When Cs2BaSnBr2Cl4 (space group I4/mmm) is calculated with r²SCAN, the calculated band gap is 3.6 eV.
We ran MACE-MPA-0 (machine-learned potential) on AuMn (space group Pm-3m) (remark: not the ground state) and found that its B0 is 114 GPa.
When antiperovskite Li3OCl ((111) plane strained biaxially by +2.25%, remaining dimensions unchanged) is calculated with PBE, the strain energy is 5.025 meV per atom and the ⟨σ∥⟩ (tension positive) is 2.836 GPa.
When Mn3Ga (space group Pm-3n, cubic) is calculated with vdW-DF2, the DOS within ~0.2 eV of EF is 1.409 states/eV per atom, the degree of spin polarisation around EF is 38.27 % and the largest local magnetic moment (spin contribution) is 0.427 Bohr magnetons. In experiments on Mn3Ga (I4/mmm), the ordered moment is 2 μB (powder, for Mn, neutron diffraction).
When an atomically thin sheet of CdCl2 is calculated with PBEsol+D3(BJ), the electron affinity (EA) is 3.8 eV.
When Na2LiS3 (space group Amm2, orthorhombic) is calculated with PBEsol, the lattice parameter a is 5.157 Å, the unit-cell edge length b is 12.74 Å, the cell parameter along the c axis is 7.336 Å, the volumetric mass density is 2.055 g/cm³, the mean distance to the closest neighbouring atom is 2.449 Å and the smallest first-neighbour distance of sulfur is 2.135 Å.
We ran EAM (force field) on Pt3Pd (space group Cmmm) (-1% uniaxial strain along [100]) and found that its mean atomic volume is 15 Å^3/atom.
When an atomically thin sheet of PdSeO3 (in-plane εxx = εyy = +3%) is calculated with r²SCAN, the electron affinity (EA) is 4.1 eV.